Computed values

As measured, NaI (Fm-3m) has a highest zone-centre phonon of 115 cm⁻¹ (film, far-infrared transmission). Calculations on rock salt NaI (under uniaxial strain of -4.5% in the [111] direction) with DFT (r2SCAN) (remark: doubtful: differences from other cells or methods may come from unequal k-meshes, smearings or other settings; without LO-TO splitting) yield a maximum zone-center phonon frequency (no LO-TO splitting) of 121 cm⁻¹.

Calculations on MnSe [P6_3/mmc, hexagonal] with DFT-PBE (remark: without LO-TO splitting) yield a maximum zone-center phonon frequency (no LO-TO splitting) of 191 cm⁻¹.

With DFT-PBE, we obtain for Al2NP [P3m1, trigonal] (ε_biax = -1% in the (11-20) plane) (remark: without LO-TO splitting) a maximum zone-center phonon frequency (no LO-TO splitting) of 644 cm⁻¹.

With PET-OMAD-S (machine-learned potential), we obtain for Sn2Si4C3Ge3 [P3m1, trigonal] (remark: without LO-TO splitting) a maximum zone-center phonon frequency (no LO-TO splitting) of 730 cm⁻¹.